Simulation summary

Calculations on substitutional Cd on the Li site in B1 FLi (1 in 16) with revPBE+D3(BJ) yield a calculated widest gap near the Fermi level of 5.274 eV and a calculated gap between filled and empty levels of 0.079 eV. As measured, undoped FLi (Fm-3m) has a band gap of 14.2 eV (single crystal, direct).
With r2SCAN+D4, we obtain for trigonal Al5GaN6 [P3m1, trigonal] a calculated widest gap near the Fermi level of 4.021 eV and a calculated gap between filled and empty levels of 4.021 eV.
With DFT-HSE06, we obtain for Cd3Hg3Se2STe3 [Cm] a calculated widest gap near the Fermi level of 0.225 eV and a calculated gap between filled and empty levels of 0.225 eV.
Calculations on substitutional Pb on the In site (site 1 of 4) in triclinic AlGaIn4P6 [P1, triclinic] (1 in 16) with DFT-r2SCAN yield a calculated widest gap near the Fermi level of 0.979 eV and a calculated gap between filled and empty levels of 0.000 eV.
With HSE03, we obtain for a neutral Al vacancy defect in monoclinic AlCu2GaO4 [C2/m, monoclinic] (under +2.4% of biaxial strain in the (10-10) plane, 32-atom cell) a calculated widest gap near the Fermi level of 0.933 eV, a calculated gap between filled and empty levels of 0.000 eV, a net spin moment of the cell of 3 μB and a largest spin moment on one atom of 0.323 μB. In experiments on undoped CuAl0.5Ga0.5O2 (alloy, R-3m), the band gap is 2.84 eV (optical absorption).
Calculations on a neutral Se antisite on the S site in trigonal HfSSe3Zr [P3m1, trigonal] (under +0.75% of biaxial strain in the (0001) plane, 24-atom cell) with HSE06@PBE yield a calculated widest gap near the Fermi level of 1.001 eV and a calculated gap between filled and empty levels of 1.001 eV.
Calculations on substitutional F on the O site (next to 2 Ti) in tetragonal BaO6PbTi2 [I4mm, tetragonal] (1 in 24) with BLYP yield a calculated widest gap near the Fermi level of 2.041 eV and a calculated gap between filled and empty levels of 0.000 eV.
Calculations on a neutral Ga vacancy (site 2 of 4) in Ga4Te3Se [P3m1] (32-atom cell) with r2SCAN+D3(BJ) (remark: doubtful) yield a calculated widest gap near the Fermi level of 0.498 eV.